Calculated properties

[GGA-PBEsol] GaAl2N3 (P-3m1), at 12 GPa: lowest optical phonon frequency at Γ (imaginary shown as negative) = 187.3 cm^-1, lattice thermal conductivity at 300 K, averaged over x, y and z = 30.97 W m⁻¹ K⁻¹, lattice contribution to the thermal conductivity normal to the c axis at 300 K = 33.16 W m⁻¹ K⁻¹, phonon thermal conductivity along the c-axis at 300 K = 26.58 W m⁻¹ K⁻¹, average κL at 300 K (isotopically pure) = 31.25 W m⁻¹ K⁻¹
[PET-OMat-S+D3(BJ) (machine-learned potential)] CdBe3SeTe3 (Amm2): lowest optical phonon frequency at Γ (imaginary shown as negative) = 43.43 cm^-1
[PET-OMAD-S+D3(BJ) (machine-learned potential)] CsInO2 (R3m): lowest optical phonon frequency at Γ (imaginary shown as negative) = 60.05 cm^-1
[r²SCAN] NaPS2 (C2/c), in the unit cell of NaAsS2: lowest optical phonon frequency at Γ (imaginary shown as negative) = -152.8 cm^-1
[r²SCAN] In2GaBAs4 (Pmm2): lowest optical phonon frequency at Γ (imaginary shown as negative) = 57.34 cm^-1, lattice thermal conductivity at 300 K, averaged over x, y and z = 12.99 W m⁻¹ K⁻¹, average κL at 300 K (isotopically pure) = 13.08 W m⁻¹ K⁻¹
[GGA-PBEsol] akimotoite (MgSiO3) (R-3), -1.5% uniaxial strain along [1-100]: lowest optical phonon frequency at Γ (imaginary shown as negative) = 280.8 cm^-1, average electronic part of the relative permittivity = 3.195, long-wavelength refractive index n∞ averaged over polarisation directions = 1.788 [experimental value: unstrained MgSiO3 (Pbca): electronic permittivity = 2.66 (along c, 60 K, polarised infrared reflectance); unstrained MgSiO3 (clinoenstatite): refractive index = 1.66 (at 589 nm, single listed index)]
[GGA-PBEsol] BaSrMgWO6 (F-43m), at 2.5 GPa: lowest optical phonon frequency at Γ (imaginary shown as negative) = -64.93 cm^-1
[EAM (force field)] Fe7Al2 (P-3m1): lowest optical phonon frequency at Γ (imaginary shown as negative) = 125.3 cm^-1
[SG4] K3F2Br (Immm): lowest optical phonon frequency at Γ (imaginary shown as negative) = 46.63 cm^-1, average electronic part of the relative permittivity = 2.211, long-wavelength refractive index n∞ averaged over polarisation directions = 1.487
[CHGNet 0.3.0 (machine-learned potential)] NbRh (P4/mmm): lowest optical phonon frequency at Γ (imaginary shown as negative) = 51.57 cm^-1
[SevenNet-0 (machine-learned potential)] ZrNbMo (Imma): lowest optical phonon frequency at Γ (imaginary shown as negative) = 18.85 cm^-1
[HSE] TiTaCu (P4/nmm): lowest optical phonon frequency at Γ (imaginary shown as negative) = 102.3 cm^-1
[GGA-PBEsol] Li2Hg2PSb (R3m), in the unit cell of Li2Cd2PSb: lowest optical phonon frequency at Γ (imaginary shown as negative) = 27.41 cm^-1
[r²SCAN] Y2HfN3 (P-3m1): lowest optical phonon frequency at Γ (imaginary shown as negative) = 106.1 cm^-1
[GGA-PBEsol] Cd2Hg3S5 (R3m): lowest optical phonon frequency at Γ (imaginary shown as negative) = 20.01 cm^-1
[HSEsol] AlNbMo4 (P-3m1): lowest optical phonon frequency at Γ (imaginary shown as negative) = 160.4 cm^-1